How well do first-principles methods describe Eu2SiO3Cl2 (I4/m)?

### Volume
| source | value | notes |
|---|---|---|
| DFT (r2SCAN) | 18.43 Å³/atom | calculated |
| lab | 18.63 Å³/atom | diffraction |